DFT results

## BaLuPd2P2 (space group P-3m1)
GGA-PBEsol results
volume: 20.4 Å³ per atom

## Ti4CoAg (space group P4/mmm)
SevenNet-l3i5 (machine-learned potential) results
lowest optical phonon at the zone centre (negative if imaginary): 80.09 cm⁻¹

## BaSrMgMoO6 (space group F-43m), at 20 GPa
AM05 results
static dielectric constant: 19.9

## K2O (space group Pnma)
PBE0 results
calculated smallest direct gap: 4.412 eV

## Cd6S5Te (space group P3m1)
GGA-PBEsol results
remark: without LO-TO splitting
highest zone-center phonon: 292 cm⁻¹

## TiTaMo3 (space group Fmm2)
MACE-MPA-0 (machine-learned potential) results
volume: 16.3 Å³ per atom

## ZrAs (space group R3m)
LDA results
density of states within about 0.2 eV of the Fermi level: 0.261 states/eV per atom
mean Fermi velocity: 3.410 10⁵ m/s

## As2Se3 (space group C2/m), uniaxial strain ε = -0.5% along [010]
MACE-MPA-0+D3(BJ) (machine-learned potential) results
energy relative to the unstrained cell: 0.116 meV/atom
uniaxial stress, positive in tension: -0.303 GPa

## CsRbTe2 (space group Pmc21), (001) biaxial strain, ε = +2%
DD-r2SCANH results
calculated band gap: 2.48 eV

## AlBP2 (space group P3m1), 10 GPa
SevenNet-l3i5 (machine-learned potential) results
volume: 14.5 Å³ per atom

## HfSi2C3 (space group Imm2)
SCAN+rVV10 results
volume: 11.9 Å³ per atom

## Co2Pt8ZnCd (space group I4/mmm), at 15 GPa
HSE results
volume: 14.1 Å³ per atom

## K3Al2GaSb3H3 (space group Cm)
r²SCAN results
volume: 26.0 Å³ per atom

## Ta5W (space group Cmmm)
GGA-PBEsol results
density of states within about 0.2 eV of the Fermi level: 1.102 states/eV per atom

## Ag2B (space group P63/mmc)
LDA results
volume: 13.3 Å³ per atom

## CaLaCoGa (space group F-43m)
HSEsol results
remark: not the ground state
lowest optical phonon at the zone centre (negative if imaginary): 87.42 cm⁻¹

## TaW2Mo (space group Pm)
PET-OMAD-S (machine-learned potential) results
volume: 16.0 Å³ per atom

## CsNaSn2O3 (space group C2)
GGA-PBEsol results
static dielectric constant: 8.2

## Cd2GeS4 (space group I-4)
PET-MAD-S 1.6 (machine-learned potential) results
formation energy: -0.65 eV per atom

## RuNi2Ge3 (space group P4/mmm)
LDA results
density of states within about 0.4 eV of the Fermi level: 0.434 states/eV per atom

## KLi5F6 (space group C2/m)
PET-MAD-S 1.6 (machine-learned potential) results
remark: doubtful: the cell and its end members may not have kept one structure
energy of mixing from KF and LiF in the Fm-3m structure: 114.6 meV/atom

## SnCl2 (space group C2/m)
HISS results
calculated band gap: 3.07 eV
experimental value: SnCl2 (Pnma): band gap 3.9 eV

## Ba2SrCaTa2O9 (space group P-3m1)
MACE-MPA-0+D3(BJ) (machine-learned potential) results
bulk modulus: 128 GPa

## LaIn2Al (space group P4/mmm)
SCAN results
remark: doubtful: it includes the strain energy of another functional's geometry
formation energy: -0.52 eV per atom

## gamma-InSe
r²SCAN results
calculated band gap: 0.89 eV
experimental value: band gap 1.32 eV (rhombohedral, indirect)

## half-Heusler ScAuSn (space group F-43m), at 1.5 GPa
GGA-PBEsol results
remark: doubtful: the gap is so narrow that the bands may be crossed or inverted
calculated band gap: 0.14 eV

## BaNbP2O8 (space group C2/m)
r²SCAN results
formation energy: -2.77 eV per atom

## L12-ordered Au3Cu, uniaxial strain ε = -4.5% along [111]
GGA-PBEsol results
remark: without LO-TO splitting
highest zone-center phonon: 181 cm⁻¹

## L10 AuCu (space group P4/mmm), -1% uniaxial strain along [100]
LDA+SOC results
density of states within about 0.2 eV of the Fermi level: 0.286 states/eV per atom
mean Fermi velocity: 9.385 10⁵ m/s

## Ba3Sr3O2Se4 (space group C2)
GGA-PBEsol results
remark: without LO-TO splitting
highest zone-center phonon: 244 cm⁻¹

## chalcopyrite CuInS2 (space group I-42d), (001) biaxial strain, ε = +3%
SOGGA results
remark: without LO-TO splitting
highest zone-center phonon: 310 cm⁻¹
experimental value: unstrained CuInS2 (I-42d): highest zone-centre phonon 328 cm⁻¹ (infrared spectroscopy)

## Cd3ZnTe4 (space group R3m)
PET-MAD-S 1.6+D3(BJ) (machine-learned potential) results
volume: 32.8 Å³ per atom